Compound	Symmetry	Method	Remark	Result	expt.
CsSCN	Pnma	r2SCAN+D3	-	lattice parameter along the a axis 7.958 Å; b 6.231 Å; unit cell dimension c 8.368 Å	a = 7.978, b = 6.332, c = 8.332 Å (diffraction, on the paper's own axes)
BaSm2ZnO5	Pnma	r2SCAN+D4	-	lattice parameter along the a axis 12.527 Å; b 5.795 Å; unit cell dimension c 7.185 Å	a = 12.575, b = 5.804, c = 7.198 Å (diffraction, on the paper's own axes)
Ag2Mo2O7	P-1	revPBE	it relaxed far from the starting structure	lattice parameter along the a axis 7.126 Å; b 11.329 Å; unit cell dimension c 9.250 Å; lattice angle α 104.36 degrees; angle between the a and c axes 94.36 degrees; γ 117.01 degrees	a = 6.095, b = 7.501, c = 7.681 Å (single crystal, single-crystal XRD, on the paper's own axes)
alpha-SeO2	-	DFT (PBE)	-	lattice parameter along the a axis 8.782 Å; unit cell dimension c 5.211 Å	a = 8.35 Å (tetragonal)
α-La2S3	-	PBE+D3	-	lattice parameter along the a axis 7.515 Å; b 4.127 Å; unit cell dimension c 15.695 Å	a = 7.66, b = 4.22, c = 15.95 Å (diffraction, on the paper's own axes)
Ba5Ta4O15	P-3m1	optB88-vdW	-	lattice parameter along the a axis 5.818 Å; unit cell dimension c 11.866 Å	a = 5.776, c = 11.82 Å (5H)
K3Ta2AsS11	Cc	B3LYP	it relaxed far from the starting structure	lattice parameter along the a axis 14.815 Å; b 13.269 Å; unit cell dimension c 9.931 Å; angle between the a and c axes 98.91 degrees	-
BeAl2O4	Pnma	vdW-DF3-opt2	-	lattice parameter along the a axis 9.447 Å; b 5.501 Å; unit cell dimension c 4.444 Å	a = 9.404, b = 5.476, c = 4.427 Å (diffraction, on the paper's own axes)
FeB-type YNi	-	revPBE	-	lattice parameter along the a axis 7.207 Å; b 4.159 Å; unit cell dimension c 5.547 Å	a = 7.12 Å (single crystal, single-crystal rotation and Weissenberg X-ray photographs, on the paper's own axes)
BiO(IO3)	Pca21	DFT (PBE)	-	lattice parameter along the a axis 5.724 Å; b 11.296 Å; unit cell dimension c 5.801 Å	a = 5.658, b = 11.039, c = 5.748 Å (296 K, diffraction, on the paper's own axes)
ordered Ba0.6Sr0.4TiO3	C2/m	vdW-DF-cx	-	lattice parameter along the a axis 16.737 Å; b 5.584 Å; unit cell dimension c 6.839 Å; angle between the a and c axes 105.80 degrees	-
CsHoZnTe3	Cmcm	HSE06+D3	-	lattice parameter along the a axis 4.307 Å; b 16.330 Å; unit cell dimension c 11.409 Å	a = 4.376, b = 16.721, c = 11.582 Å (153 K, X-ray diffraction, on the paper's own axes)